Relaxed structures from a DFT study of Rh on Mg's site in MgAl2O4 (Fd-3m)

They can include metastable forms and reference structures, such as a clean host or a free molecule. Learned potentials proposed many of the starting structures, and made any amorphous part.

A periodic cell (Al24Mg11O48Rh, charge +1, net moment 4 μB), relaxed in HSE06 with forces of up to 0.24 eV/Å left:
84
Lattice="-8.0847 -4.0424 4.0424 -4.0424 4.0424 8.0847 -4.0424 8.0847 -4.0424" pbc="T T T"
Al -4.047 6.006 -2.018
O -5.951 6.165 -1.914
O -9.968 3.89 -0.141
O -4.149 6.168 -0.115
O -5.946 7.97 -0.118
Al -2.062 2.026 -0.001
Al -8.041 4.032 -0.003
Al -6.056 6.06 -0.007
O -3.939 1.907 0.114
O -6.163 4.151 0.108
O -7.972 5.947 0.108
Mg -7.066 1.009 1.009
Rh -11.116 5.049 1.007
Mg -7.073 9.094 1
O -3.943 0.107 1.911
O -10.219 1.9 1.903
O -2.13 1.901 1.905
O -7.974 4.16 1.902
O -6.162 5.953 1.901
Al -2.065 -0.012 2.019
Al -4.049 2.022 2.024
Al -6.054 4.04 2.022
Al -8.041 6.07 2.016
O -8.193 -0.109 2.128
O -5.955 2.135 2.131
O -4.148 3.928 2.126
O -8.193 7.976 2.128
O -12.263 3.89 2.154
O -9.971 6.213 2.152
Mg -5.06 -1.011 3.033
Mg -9.099 3.038 3.023
Mg -5.045 7.065 3.028
O -8.218 -1.872 3.904
O -9.994 -0.109 3.929
O -4.152 2.132 3.93
O -5.948 3.941 3.927
O -8.201 6.168 3.921
O -9.995 7.976 3.929
Al -8.089 0.057 4.034
Al -6.059 2.037 4.037
Al -4.041 4.039 4.031
Al -8.086 8.073 4.037
O -7.973 1.931 4.149
Al -12.125 4.032 4.082
O -10.22 4.159 4.148
O -12.015 5.948 4.15
Al -10.107 6.07 4.082
O -6.178 0.12 4.155
O -6.173 8.172 4.151
O -7.968 9.985 4.154
Mg -11.123 9.094 5.049
Mg -11.113 1.01 5.056
Mg -7.073 5.051 5.05
O -7.968 0.119 5.944
O -7.971 8.172 5.949
O -6.172 1.93 5.951
O -12.015 4.151 5.96
O -3.924 4.156 5.95
O -10.22 5.954 5.961
Al -6.057 0.057 6.065
Al -8.086 2.036 6.063
Al -10.101 4.041 6.068
Al -12.129 6.06 6.066
Al -6.058 8.072 6.064
O -9.991 2.136 6.168
O -8.196 3.94 6.175
O -14.036 6.165 6.171
O -5.944 6.167 6.178
O -12.241 7.97 6.176
Mg -9.09 -1.011 7.062
Mg -5.046 3.037 7.076
Mg -9.095 7.065 7.078
O -8.193 2.133 7.97
O -9.996 3.927 7.973
O -12.238 6.168 7.974
Al -10.099 2.021 8.074
Al -8.092 4.039 8.082
Al -14.141 6.006 8.076
O -10.212 0.107 8.18
O -12.009 1.907 8.183
O -6.172 4.156 8.199
O -10.217 1.901 9.993
Al -10.103 -0.011 10.057
Al -12.123 2.026 10.06

A periodic cell (Al24Mg11O48Rh, charge +1, net moment 2 μB), relaxed in HSE06:
84
Lattice="-8.0847 -4.0424 4.0424 -4.0424 4.0424 8.0847 -4.0424 8.0847 -4.0424" pbc="T T T"
Al -4.036 5.999 -2.027
O -5.942 6.174 -1.918
O -10.019 3.878 -0.088
O -4.143 6.179 -0.124
O -5.927 7.981 -0.138
Al -2.052 2.025 -0.008
Al -8.04 4.037 0.007
Al -6.054 6.064 -0.01
O -3.934 1.906 0.114
O -6.161 4.155 0.104
O -7.977 5.949 0.106
Mg -7.071 1.013 1.012
Rh -11.118 5.025 1.005
Mg -7.067 9.094 0.996
O -3.938 0.109 1.909
O -10.215 1.886 1.907
O -2.118 1.897 1.903
O -7.973 4.161 1.902
O -6.162 5.959 1.896
Al -2.062 -0.008 2.005
Al -4.045 2.024 2.021
Al -6.051 4.043 2.02
Al -8.05 6.072 2.021
O -8.196 -0.11 2.122
O -5.953 2.138 2.127
O -12.209 3.879 2.104
O -4.145 3.931 2.124
O -8.185 7.977 2.127
O -9.97 6.225 2.154
Mg -5.061 -1.003 3.028
Mg -9.102 3.035 3.021
Mg -5.043 7.062 3.031
O -8.22 -1.86 3.902
O -10.001 -0.11 3.927
O -4.148 2.133 3.926
O -5.947 3.94 3.924
O -8.195 6.169 3.927
O -9.995 7.978 3.938
Al -8.09 0.045 4.033
Al -6.061 2.033 4.036
Al -4.042 4.04 4.031
Al -8.086 8.068 4.037
O -7.975 1.928 4.148
Al -12.115 4.037 4.083
O -12.016 5.949 4.146
Al -10.101 6.073 4.073
O -6.171 8.17 4.15
O -6.177 0.12 4.152
O -10.221 4.161 4.15
O -7.97 9.97 4.152
Mg -7.072 5.047 5.05
Mg -11.111 1.012 5.051
Mg -11.126 9.094 5.056
O -7.97 0.12 5.945
O -6.173 1.927 5.95
O -12.018 4.155 5.962
O -3.927 4.153 5.953
O -10.226 5.958 5.961
O -7.973 8.17 5.951
Al -6.058 0.045 6.065
Al -8.087 2.033 6.062
Al -10.102 4.042 6.073
Al -12.133 6.065 6.069
Al -6.058 8.066 6.064
O -9.996 2.138 6.169
O -8.198 3.94 6.176
O -14.041 6.173 6.18
O -5.95 6.167 6.172
O -12.261 7.981 6.196
Mg -9.093 -1.004 7.062
Mg -5.043 3.027 7.079
Mg -9.092 7.061 7.079
O -8.195 2.132 7.975
O -9.998 3.931 7.978
O -12.246 6.179 7.98
Al -10.101 2.024 8.077
Al -8.092 4.04 8.08
Al -14.149 5.999 8.086
O -10.214 0.109 8.184
O -12.008 1.906 8.188
O -6.17 4.153 8.196
O -10.22 1.896 10.004
Al -10.117 -0.009 10.06
Al -12.13 2.025 10.07
